Simulation summary

r2SCAN gives K2O3(ClO4) [Pmn21] an energy of formation of -0.69 eV per atom.
r²SCAN+rVV10 predicts that KNbO₈V₂ [Pnma] has a theoretical least direct gap of 2.51 eV.
HSE06 predicts that AsRb₃Te₄ [I-43m] has a theoretical band gap of 1.02 eV.
r²SCAN+rVV10 gives AlBaGaTe₄ [P4/nbm] an energy of formation of -1.00 eV per atom.
r2SCAN gives F₆Pd₂Pt [P4₂/mnm] a density of 6.73 g/cm³, an energy above competing phases of 152 meV/atom and a cohesive energy of 3.36 eV/atom.
HSEsol predicts that CsAgCdP4 [I-4m2] has a volume of 23.4 Å³ per atom.
r²SCANh predicts that cubic MgO₆Pb₂Te has a volume of 12.6 Å³ per atom. Measurements on MgO6Pb2Te (Fm-3m) find a volume of 12.72 Å³/atom (diffraction).
PBE predicts that AgFe2AsO6 [C2] has a largest atomic moment of 3.27 μB, a magnetisation of 0.00 T and a lead of parallel spins over the best other order of -476 meV per magnetic atom.
r2SCAN gives CaV2O6 [Cm] (no spin) a density of 3.21 g/cm³ and a cohesive energy of 5.92 eV/atom.
HSE06 predicts that Pb2OsI6 [P21/c] has a theoretical least direct gap of 1.86 eV.
r2SCAN gives BLiO₂ [Pmc2₁] a density of 2.88 g/cm³, an energy above competing phases of 73 meV/atom and a cohesive energy of 5.85 eV/atom. Measurements on BLiO2 (phase not stated) find a density of 2.18 g/cm³ (298 K, monoclinic).
HSE06 predicts that F₂Ti [Fm-3m] has a volume of 11.4 Å³ per atom. In experiments on F2Ti (Fm-3m), the volume is 11.42 Å³/atom (diffraction).